Computed values

* Na₂Sn₂S₃ [Cm, monoclinic]: r²SCAN+rVV10 V/N 25.3 A^3/atom
* ZnInGaGeAs₄ [Pc, monoclinic]: hybrid DFT (HSE06) V/N 24.1 A^3/atom
* Y₂Co₃Al₉ [C2/c, monoclinic]: DFT (r2SCAN) V/N 15.5 A^3/atom [experiment: Y2Co3Al9 (Cmcm): volume 15.83 Å³/atom (diffraction)]
* Na₂Cd₃HfO₆ [Fddd, orthorhombic]: hybrid DFT (HSE06) V/N 12.7 A^3/atom
* BaNb₂O₄ [Pmmn, orthorhombic]: r²SCAN+rVV10 V/N 14.2 A^3/atom
* Cs₄KTlTi₂O₇ [P2₁, monoclinic]: DFT (r2SCAN) V/N 24.2 A^3/atom
* CaPtIr₂O₆ [Cmmm, orthorhombic]: DFT (r2SCAN) V/N 11.8 A^3/atom
* HfNb₆Mo₅ [P3̄m1, trigonal]: DFT (r2SCAN) V/N 17.1 A^3/atom
* Fe₂Ga₅Ge [P1̄, triclinic]: DFT (r2SCAN) V/N 16.9 A^3/atom
* ScZrC₂ [R3̄m, rhombohedral]: DFT (r2SCAN) V/N 13.0 A^3/atom
* MnGe₄Te₂ [P3̄m1, trigonal]: r²SCAN+rVV10 V/N 25.6 A^3/atom
* LiPdH₂ [P4/mmm, tetragonal]: DFT (r2SCAN) V/N 7.8 A^3/atom